Computed values

Within PBE0+SOC, Al5In2As4P3 [R3m] (ε_biax = +1% in the (0001) plane) is found to have a theoretical bandgap energy of 2.2 eV.

Within LC-ωPBE, AlKSe2 [R-3m] is found to have a theoretical bandgap energy of 7.5 eV.

Within r2SCAN-L, Ag4ZnCa [F-43m] (in the CaMgAg4 lattice) is found to have a theoretical bandgap energy of 0.0 eV.

Within HSE06, Al3As2Sb [Imm2] is found to have a theoretical bandgap energy of 1.7 eV.

Sn5STe4 [C2/m] (in the Pb5STe4 lattice) was studied in r2SCAN, where its theoretical bandgap energy equals 0.2 eV.

Within HSE06, B2 AlRh [Pm-3m] (ε_biax = -1% in the (110) plane) is found to have a theoretical bandgap energy of 0.0 eV.

Within HSE06, cubic CaSiO3 perovskite [Pm-3m] is found to have a theoretical bandgap energy of 5.9 eV.

Within evGW0@r2SCAN, Sr2CaAs2 [P-3m1] is found to have a theoretical bandgap energy of 1.5 eV.

Within DD-r2SCANH, ZnMg3S4 [R-3m] is found to have a theoretical bandgap energy of 3.4 eV.

In experiments on ZnO (hexagonal), the band gap is 3.2 eV (300 K, direct). B1 ZnO was studied in HISS, where its theoretical bandgap energy equals 3.8 eV.

RbCs3N6Cl2 [P4] was studied in PBEsol, where its theoretical bandgap energy equals 4.1 eV.

Within r2SCAN, Co3ZrB [Pm-3m] is found to have a theoretical bandgap energy of 0.0 eV.

SrAuGe [P-6m2] was studied in M06-SX, where its theoretical bandgap energy equals 0.0 eV.

SrAgBi [I41md] (at 2 GPa) was studied in r2SCAN, where its theoretical bandgap energy equals 0.0 eV.

Zn2AgAu2Ca [P-3m1] (ε_biax = -2% in the (0001) plane) was studied in HSE06, where its theoretical bandgap energy equals 0.0 eV.

Tl2MgBaCl6 [R-3] (in the SrMgTl2Cl6 lattice) was studied in HSE06, where its theoretical bandgap energy equals 5.1 eV.

PdCs2Br4 [I4/mmm] was studied in HSE06, where its theoretical bandgap energy equals 3.0 eV.

Within mBJ, Al5AsSb4 [I-4] is found to have a theoretical bandgap energy of 1.8 eV.

Within HSE06, Mg2SrBaSi2 [P4mm] is found to have a theoretical bandgap energy of 0.0 eV.

In the lab, N2 (Pa-3) shows an optical gap of 8.5 eV (film, 6 K, VUV absorption). N [C2/c] (-2% uniaxial strain along [001]) was studied in HSE06+D3(BJ), where its theoretical bandgap energy equals 9.5 eV.

Within PBEsol, GaYN2 [R3m] (in the ScGaN2 lattice) is found to have a theoretical bandgap energy of 1.6 eV.

Within PBEsol+DMFT, Ga3Co2Nb3 [P-62m] is found to have a theoretical bandgap energy of 0.0 eV.

Within PBEsol, Hg4BeS4Se [R3m] is found to have a theoretical bandgap energy of 0.0 eV.

Within HSE06, MnAl [Pm-3m] (+1.6% biaxial strain in the (110) plane, other dimensions held) is found to have a theoretical bandgap energy of 0.0 eV.